{"formula": "ilmenite-type CdTiO3", "xc": "DFT (r2SCAN)", "cell volume per atom [Å3/atom]": 12, "measured": "volume 11.85 Å³/atom (diffraction)"}
{"formula": "cubic Fe2TiAl", "sg": "Fm-3m", "xc": "PBEsol+DMFT at 600 K with a fixed double counting, paramagnetic", "PM-state E_gap (DMFT) [eV]": 0.0, "mass enhancement m*/m from DFT+DMFT": 1.54, "γ_DMFT per f.u. [mJ/(mol K²)]": 20.9, "max. local √⟨m_z²⟩ (DMFT) [Bohr magnetons]": 1.75, "largest long-lived local moment along one axis in paramagnetic DMFT [Bohr magnetons]": 0.46}
{"formula": "1T-SnS2", "xc": "the RPA on formation and cohesion (on r²SCAN's orbitals)", "cohesive energy in the random-phase approximation [eV per atom]": 3.46, "measured": "cohesive energy 3.49 eV per atom (heats of formation)"}
{"formula": "cubic Ba2Ta2O7", "sg": "Fd-3m", "xc": "hybrid DFT (HSE06)", "computed min. direct gap [eV]": 2.38}
{"formula": "Ca4TeS3", "sg": "Pm-3m", "xc": "DFT (r2SCAN)", "cell volume per atom [Å3/atom]": 26}
{"formula": "monoclinic Ba5Ru2O9(O2)", "sg": "C2/c", "case": "(001) facet", "xc": "DFT (r2SCAN)", "surface energy per unit area [J/m^2]": 0.7}
{"formula": "TaWO5", "sg": "C2/c", "xc": "DFT (r2SCAN)", "magnetic moment per atom [μB per atom]": 0.0}
{"formula": "triclinic Fe21O23", "sg": "P1", "xc": "r²SCAN+U+rVV10", "formation enthalpy [eV per atom]": -1.5}
{"formula": "YTi4N6", "sg": "C2", "xc": "DFT (r2SCAN)", "density [g/cm³]": 4.90, "formation energy with respect to competing phases [meV/atom]": 138, "cohesion energy [eV per atom]": 6.38, "DOS at the Fermi level [per eV per atom]": 0.20}
{"formula": "KYMnWO6", "sg": "P21", "xc": "DFT (r2SCAN)", "cell volume per atom [Å3/atom]": 12}
{"formula": "tetragonal Nb5Ga3", "sg": "I4/mcm", "xc": "DFT-PBEsol", "formation enthalpy [eV per atom]": -0.4, "measured": "formation enthalpy -212 kJ/mol, or -0.275 eV per atom (give or take 0.018, by direct synthesis calorimetry)"}
{"formula": "tetragonal PrMn2Si2B", "sg": "P4/mmm", "xc": "DFT (r2SCAN)", "formation enthalpy [eV per atom]": -0.5}
{"formula": "half-Heusler MnNiSb", "xc": "DFT (r2SCAN)", "shear elastic modulus [GPa]": 57, "Young's modulus [GPa]": 145}
{"formula": "triclinic Zr2MoO6", "sg": "P-1", "xc": "hybrid DFT (HSE06)", "computed band-gap energy [eV]": 1.9}
{"formula": "monoclinic MnNi3Ge2", "sg": "P21/m", "xc": "DFT (r2SCAN)", "cell volume per atom [Å3/atom]": 13}
{"formula": "CaMg2Sb2", "sg": "P-3m1", "xc": "diffusion Monte Carlo on cohesion (with LDA's fixed nodes, against r²SCAN)", "diffusion Monte Carlo correction to the cohesive energy [eV per atom]": -0.12}